Computed values

We ran PBEsol on RuNiAl2 [P4/mmm] (+3% biaxial strain in the (001) plane) and found that its lowest optical phonon at the zone centre (negative if imaginary) is 149.1 cm⁻¹.
We ran PBEsol on Li2SnN2 [P-3m1] (+1.5% uniaxial strain along [0001], other dimensions held) and found that its lowest optical phonon at the zone centre (negative if imaginary) is 250.3 cm⁻¹, its mean electronic relative permittivity is 6.312, its long-wavelength refractive index (mean over directions) is 2.512 and its birefringence (extraordinary less ordinary index) is -0.291.
When cubic zinc telluride (+2% biaxial strain in the (111) plane) is calculated with PBE, the lowest optical phonon at the zone centre (negative if imaginary) is 157.4 cm⁻¹.
When Ru2B3 [P63/mmc] (-0.5% biaxial strain in the (0001) plane) is calculated with PBEsol, the lowest optical phonon at the zone centre (negative if imaginary) is 124.9 cm⁻¹.
We ran SevenNet-l3i5 (machine-learned potential) on Sr2HfTiO6 [Pmm2] and found that its lowest optical phonon at the zone centre (negative if imaginary) is -153.3 cm⁻¹.
When CuYCl4 [P2/m] is calculated with PET-OMAD-S+D3(BJ) (machine-learned potential), the lowest optical phonon at the zone centre (negative if imaginary) is -65.72 cm⁻¹.
We ran r2SCAN on a sheet of ZrSnS4 and found that its lowest optical phonon at the zone centre (negative if imaginary) is 43.62 cm⁻¹.
When ordered Al0.75In0.25N [Pm-3m] (-2% uniaxial strain along [110]) is calculated with PET-OMat-S (machine-learned potential), the lowest optical phonon at the zone centre (negative if imaginary) is 77.53 cm⁻¹.
We ran MACE-MPA-0 (machine-learned potential) on zincblende gallium nitride (+1.5% uniaxial strain along [111]) and found that its lowest optical phonon at the zone centre (negative if imaginary) is 482.5 cm⁻¹.
When a sheet of MgI2 is calculated with PBEsol, the lowest optical phonon at the zone centre (negative if imaginary) is 62.72 cm⁻¹.
Experimentally, YAlO3 (Pnma) has a refractive index of 1.938 (at 589 nm) and a size of the birefringence of 0.017 (single crystal, at 589 nm). Experimentally, YAlO3 (orthorhombic distorted perovskite (Pbnm), Pnma) has an electronic permittivity of 3.7 (single crystal, along c, 300 K, spectroscopic ellipsometry). We ran PBEsol on YAlO3 [R-3c] and found that its lowest optical phonon at the zone centre (negative if imaginary) is 12.77 cm⁻¹, its mean electronic relative permittivity is 4.278, its long-wavelength refractive index (mean over directions) is 2.068 and its birefringence (extraordinary less ordinary index) is -0.048.
When InGaO3 [R3c] (-1.5% biaxial strain in the (0001) plane) is calculated with PBEsol, the lowest optical phonon at the zone centre (negative if imaginary) is 136.3 cm⁻¹, the mean electronic relative permittivity is 4.668 and the long-wavelength refractive index (mean over directions) is 2.160.
We ran PBEsol on La3Mg [Pm-3m] and found that its lowest optical phonon at the zone centre (negative if imaginary) is 26.02 cm⁻¹.
We ran PET-OMat-S (machine-learned potential) on cubic indium phosphide [F-43m] (-2% uniaxial strain along [110]) and found that its lowest optical phonon at the zone centre (negative if imaginary) is 285.4 cm⁻¹.
When BYNO (Ba2YNbO6) [Fm-3m] is calculated with PBEsol, the lowest optical phonon at the zone centre (negative if imaginary) is -90.23 cm⁻¹.
We ran r2SCAN on CeRu2Si2 [I4/mmm] (-1% biaxial strain in the (001) plane) and found that its lowest optical phonon at the zone centre (negative if imaginary) is 118.7 cm⁻¹.
When TiMo6 [Fmmm] is calculated with EAM (force field), the lowest optical phonon at the zone centre (negative if imaginary) is 60.07 cm⁻¹.
When Cd3BiSbAs2 [P-6m2] is calculated with PET-OMat-S (machine-learned potential), the lowest optical phonon at the zone centre (negative if imaginary) is -52.93 cm⁻¹.
When ordered MoSSe0.5Te0.5 [P3m1] (-2% uniaxial strain along [0001]) is calculated with PET-MAD-S 1.6+D3(BJ) (machine-learned potential), the lowest optical phonon at the zone centre (negative if imaginary) is 34.83 cm⁻¹.
When 2H-copper gallium oxide is calculated with PET-MAD-S 1.6 (machine-learned potential), the lowest optical phonon at the zone centre (negative if imaginary) is 55.78 cm⁻¹.
When Zr4ZnGeC2 [P-6m2] is calculated with SevenNet-0 (machine-learned potential), the lowest optical phonon at the zone centre (negative if imaginary) is 51.41 cm⁻¹.
When wurtzite ZnO [P63mc] (-1.6% biaxial strain in the (0001) plane) is calculated with Tersoff (force field), the lowest optical phonon at the zone centre (negative if imaginary) is -35.89 cm⁻¹.
We ran PET-OMat-S (machine-learned potential) on K2LuAgI6 [Fm-3m] and found that its lowest optical phonon at the zone centre (negative if imaginary) is -33.66 cm⁻¹.
When Hf2Au [I4/mmm] (+4.5% biaxial strain in the (001) plane) is calculated with revPBE, the lowest optical phonon at the zone centre (negative if imaginary) is 79.01 cm⁻¹.